{"formula": "In2Ge", "sg": "Fm-3m", "xc": "WC", "V/N [Å3/atom]": 25.8}
{"formula": "skippenite (Bi2Se2Te)", "sg": "R-3m", "xc": "evGW0@r²SCAN", "computed minimum direct band gap [eV]": 1.102, "experimental value": "Bi2Se2Te (alloy, R-3m): band gap 0.25 eV (ARPES at 10-80 K)"}
{"formula": "C6H5N3OS", "sg": "P21", "case": "at 6 GPa", "xc": "vdW-DF-cx", "computed bandgap [eV]": 1.99}
{"formula": "PoBiBr", "sg": "No. 156", "xc": "PET-MAD-S 1.6+D3(BJ) (machine-learned potential)", "V/N [Å3/atom]": 35.3}